First-principles data

formula, symmetry, system, measured, theory, WF [eV]
RuNi, -, "film, in (110) orientation,, thickness ≈ 9 Å, indexed as {100} in the underlying cubic cell, Fe substituted for the outermost Ru", -, DFT-PBE, 4.49
PtSi4(101) surface, P4/nbm, 3.6 Å slab, -, DFT-PBE, 4.36
BaAl4, I4/mmm, "(100) surface, 9.2 Å film", -, DFT-PBEsol, 3.14
WAlN2(11-20) surface, P3m1, 7.4 Å slab, -, DFT-PBEsol, 3.68
Lu3Pt2NiBi3(010) surface, Imm2, 20.6 Å slab, -, DFT-PBE, 3.64
PdZn(11-20) surface, R-3m, 4.2 Å slab, -, DFT-PBE, 4.38
3R graphite (C), -, "two-dimensional (2D) nanosheet, thickness of 3 layers", "C (P63/mmc): work function 4.8 eV (film, 7 layers, Kelvin probe force microscopy in ultra-high vacuum)", DFT-PBEsol, 4.37
rock-salt ZrN, Fm-3m, "(110) surface, 9.6 Å film", ZrN (Fm-3m): work function 3.9 eV, DFT (LDA), 3.06